Calculated properties

- AlNO₄ (P3₁21, No. 152): MACE-MPA-0+D3(BJ) (machine-learned potential) elastic constant C44 49.11 GPa
- ordered AlIn₀.₅Ga₀.₅Se₃ (P3̄m1, No. 164): PET-MAD-S 1.6 (machine-learned potential) elastic constant C44 13.09 GPa, Poisson's ratio (Hill average) 0.298, longitudinal speed of sound in a polycrystal 3.451 km/s, transverse speed of sound in a polycrystal 1.853 km/s, elastic Debye temperature 212.4 K
- InAl2Bi3 (P3m1): DFT (PBEsol) elastic constant C44 17.03 GPa, Poisson's ratio (Hill average) 0.300, longitudinal speed of sound in a polycrystal 3.165 km/s, transverse speed of sound in a polycrystal 1.690 km/s, elastic Debye temperature 173.7 K
- scandium cadmium silicide (ScCdSi) (P6̄m2, No. 187): PET-OMat-S (machine-learned potential) elastic constant C44 49.15 GPa, highest zone-centre vibration of the computed cell 266.5 cm⁻¹, Poisson's ratio (Hill average) 0.350, longitudinal speed of sound in a polycrystal 4.424 km/s, transverse speed of sound in a polycrystal 2.124 km/s, elastic Debye temperature 264.8 K
- barium strontium titanium oxide (BaSr₂Ti₃O₉) (P3̄m1, No. 164): rigid-ion Morse (force field) elastic constant C44 80.08 GPa, Poisson's ratio (Hill average) 0.266, longitudinal speed of sound in a polycrystal 7.332 km/s, transverse speed of sound in a polycrystal 4.142 km/s, elastic Debye temperature 593.7 K
- intermetallic TaRuCo₂ (P4/mmm, No. 123): MACE-MPA-0 (machine-learned potential) elastic constant C44 152.4 GPa
- magnesium nickel sulfide (MgNi₄S₆) (R3̄, No. 148): MACE-MPA-0 (machine-learned potential) elastic constant C44 25.65 GPa, Poisson's ratio (Hill average) 0.372, longitudinal speed of sound in a polycrystal 5.455 km/s, transverse speed of sound in a polycrystal 2.464 km/s, elastic Debye temperature 335.4 K
- KScSTe (R3m, No. 160): PET-OMat-S (machine-learned potential) elastic constant C44 23.19 GPa
- gallium aluminum phosphide (Ga₂AlP₃) (I4̄m2, No. 119): GFN1-xTB (tight binding) elastic constant C44 49.60 GPa
- cobalt iridium silicide (Co₂IrSi₆) (I4/mmm, No. 139): SevenNet-0 (machine-learned potential) elastic constant C44 30.53 GPa
- Hg6S5Se (P3m1): DFT-LDA (remark: doubtful) elastic constant C44 13.29 GPa, Poisson's ratio (Hill average) 0.394, longitudinal speed of sound in a polycrystal 3.279 km/s, transverse speed of sound in a polycrystal 1.372 km/s, elastic Debye temperature 157.2 K
- W: DFT (PBEsol) elastic constant C44 152.3 GPa, Poisson's ratio (Hill average) 0.289, longitudinal speed of sound in a polycrystal 5.246 km/s, transverse speed of sound in a polycrystal 2.855 km/s, elastic Debye temperature 378.7 K; vs measured: C44 151.5 GPa (single crystal), Poisson's ratio 0.28 (bcc), longitudinal speed of sound 5410 m/s, transverse speed of sound 2.89 km/s (polycrystal, 295 K), Debye temperature 400 K (compiled low-temperature limit)
- Ru2NiSi6 (I4/mmm): PET-OMat-S (machine-learned potential) elastic constant C44 45.58 GPa
- ordered CdSe₀.₅Te₀.₅ (R3m, No. 160), on the lattice of Hg2SeTe: Stillinger-Weber (force field) elastic constant C44 22.46 GPa, Poisson's ratio (Hill average) 0.280, longitudinal speed of sound in a polycrystal 3.697 km/s, transverse speed of sound in a polycrystal 2.044 km/s, elastic Debye temperature 216.2 K
- indium gallium antimonide (InGa₂Sb₃) (I4̄m2, No. 119): DFT (PBEsol) (remark: doubtful) elastic constant C44 28.28 GPa, Poisson's ratio (Hill average) 0.305, Vickers hardness (empirical estimate) 3.254 GPa, longitudinal speed of sound in a polycrystal 3.702 km/s, transverse speed of sound in a polycrystal 1.961 km/s, elastic Debye temperature 208.6 K
- ordered Cd₀.₅Zn₀.₅S (P4̄m2, No. 115), on the lattice of CdZnSe2: PET-MAD-S 1.6 (machine-learned potential) elastic constant C44 30.88 GPa, Poisson's ratio (Hill average) 0.212, longitudinal speed of sound in a polycrystal 4.080 km/s, transverse speed of sound in a polycrystal 2.466 km/s, elastic Debye temperature 275.2 K
- intermetallic Fe₂Co₃Ni₃ (R3̄m, No. 166): EAM (force field) elastic constant C44 39.63 GPa
- indium gallium phosphide (In₂GaP₃) (P3m1, No. 156): PET-OMat-S (machine-learned potential) elastic constant C44 31.24 GPa, Poisson's ratio (Hill average) 0.267, Vickers hardness (empirical estimate) 5.195 GPa, longitudinal speed of sound in a polycrystal 4.948 km/s, transverse speed of sound in a polycrystal 2.791 km/s, elastic Debye temperature 317.9 K
- scandium yttrium aluminum oxide (ScYAl₂O₆) (P3̄m1, No. 164): MACE-MPA-0+D3(BJ) (machine-learned potential) elastic constant C44 140.4 GPa, Poisson's ratio (Hill average) 0.290, longitudinal speed of sound in a polycrystal 8.396 km/s, transverse speed of sound in a polycrystal 4.564 km/s, elastic Debye temperature 679.7 K
- lithium vanadium niobium oxide (Li₂VNbO₆) (R3, No. 146): PET-MAD-S 1.6 (machine-learned potential) elastic constant C44 35.18 GPa, Poisson's ratio (Hill average) 0.293, longitudinal speed of sound in a polycrystal 6.319 km/s, transverse speed of sound in a polycrystal 3.421 km/s, elastic Debye temperature 528.0 K
- lanthanum scandium iron oxide (La₂ScFeO₆) (R3̄, No. 148): PET-OMat-S (machine-learned potential) elastic constant C44 47.26 GPa, Poisson's ratio (Hill average) 0.318, longitudinal speed of sound in a polycrystal 5.800 km/s, transverse speed of sound in a polycrystal 2.998 km/s, elastic Debye temperature 427.6 K
- intermetallic Sc₂TlBi₃ (P6̄m2, No. 187): PET-OMat-S (machine-learned potential) elastic constant C44 6.86 GPa, Poisson's ratio (Hill average) 0.435, longitudinal speed of sound in a polycrystal 2.192 km/s, transverse speed of sound in a polycrystal 0.742 km/s, elastic Debye temperature 79.74 K
- L12 LaPd₃ (Pm3̄m, No. 221): r2SCAN+SOC elastic constant C44 49.95 GPa, Poisson's ratio (Hill average) 0.322, longitudinal speed of sound in a polycrystal 4.221 km/s, transverse speed of sound in a polycrystal 2.164 km/s, elastic Debye temperature 272.7 K
- ordered In₀.₂₅Ga₀.₇₅S (P3m1, No. 156): PET-MAD-S 1.6+D3(BJ) (machine-learned potential) elastic constant C44 11.01 GPa, Poisson's ratio (Hill average) 0.261